{"compound": "Ga3NAs2", "space_group": "P3m1, trigonal", "system": "at a pressure of 6 GPa", "method": "MS-PBEl", "calculated bandgap [eV]": 0.00}
{"compound": "Ti-Nb-Ni-Ru compound Ti2Nb4Ni5Ru", "space_group": "I4mm, tetragonal", "method": "optB86b-vdW", "remark": "doubtful: it includes the strain energy of another functional's geometry", "E_f [eV per atom]": -0.25}
{"compound": "cesium lithium manganese telluride CsLiMnTe2", "space_group": "I-4m2, tetragonal", "system": "+1.6% isotropic strain within the (001) plane", "method": "evGW0@r²SCAN", "remark": "not the ground state", "calculated bandgap [eV]": 2.89}
{"compound": "cobalt monosilicide (CoSi)", "space_group": "Pnma, orthorhombic", "system": "under uniaxial strain of +1% in the [010] direction", "observed": "unstrained CoSi (B20 cubic, P213): highest zone-centre phonon 423.4 cm⁻¹ (single crystal, 40 K, inelastic neutron scattering)", "method": "SevenNet-0 (machine-learned potential)", "remark": "without LO-TO splitting", "highest optical phonon frequency at Γ [cm^-1]": 394}
{"compound": "Be4TeO3", "space_group": "Amm2", "method": "DFT (PBEsol)", "spectral reflectance at 589 nm [%]": 17.43, "n(589 nm)": 2.415, "589 nm extinction coefficient": 0.190, "n(193 nm)": 1.990, "193 nm extinction coefficient": 1.471}
{"compound": "Al3PAsSb", "space_group": "Cm, monoclinic", "method": "r²SCANh", "volume per atom [A^3/atom]": 24.0}
{"compound": "ZnSr2O2I2", "space_group": "C2/m, monoclinic", "method": "DFT (r2SCAN)", "volume per atom [A^3/atom]": 25.1}
{"compound": "epsilon-Ti2N", "space_group": "P42/mnm", "observed": "formation enthalpy -397.4 kJ/mol (handbook value quoted as experimental)", "method": "rSCAN", "remark": "doubtful: it includes the strain energy of another functional's geometry", "E_f [eV per atom]": -1.49}